{"formula": "AlB2As3", "sg": "P-6m2, no. 187", "case": "at 8 GPa", "xc": "r²SCAN", "computed band gap [eV]": 0.00}
{"formula": "CdPO3", "sg": "R3, no. 146", "xc": "GGA-PBEsol", "computed band gap [eV]": 1.34}
{"formula": "Sc5InN6", "sg": "P2/m, no. 10", "xc": "rVV10", "computed band gap [eV]": 0.52}
{"formula": "cubic perovskite BaTiO3", "measured": "band gap = 3.41 eV (thermal gap from high-temperature equilibrium conductivity (above 600 C), conductivity minimum vs PO2)", "xc": "GW (G0W0 from LDA)", "computed band gap [eV]": 3.08}
{"formula": "ordered MoS0.5Se1.5", "sg": "P3m1, no. 156", "xc": "r2SCAN+rVV10", "computed band gap [eV]": 0.85}
{"formula": "Au2CoIn", "sg": "P3m1, no. 156", "xc": "MS2", "computed band gap [eV]": 0.00}
{"formula": "CdHgSSe", "sg": "R3m, no. 160", "case": "-1.5% uniaxial strain along [0001]", "xc": "GGA-PBEsol", "computed band gap [eV]": 0.00}
{"formula": "AlB2N3", "sg": "Amm2", "xc": "LDA", "computed band gap [eV]": 2.58}
{"formula": "ordered GeS0.5Se0.5", "sg": "P2_1/m, no. 11", "case": "-2.4% uniaxial strain along [100], other dimensions held", "measured": "unstrained GeS0.5Se0.5 (alloy, Pnma): band gap = 1.38 eV (polarised absorption and photoreflectance)", "xc": "HSE06@PBE", "computed band gap [eV]": 1.15}
{"formula": "tetragonal PbTiO3", "sg": "P4mm, no. 99", "xc": "B3LYP", "computed band gap [eV]": 3.24}
{"formula": "WTeSe", "case": "2D sheet", "xc": "GGA-PBE", "computed band gap [eV]": 1.31}
{"formula": "Ge3C", "sg": "P2/m, no. 10", "xc": "LDA", "computed band gap [eV]": 0.00}
{"formula": "YSc2N3", "sg": "Immm", "case": "at 6 GPa", "xc": "TPSS", "remark": "doubtful: so small a gap may close between the k-points", "computed band gap [eV]": 0.03}
{"formula": "LuOBr", "sg": "P4/nmm, no. 129", "case": "on the lattice of NdOBr", "xc": "GGA-PBEsol", "computed band gap [eV]": 3.48}
{"formula": "Au2HgInSn", "sg": "P-6m2, no. 187", "xc": "SCAN", "computed band gap [eV]": 0.00}
{"formula": "Os3Ga", "sg": "Fm-3m", "xc": "GGA-PBEsol", "computed band gap [eV]": 0.00}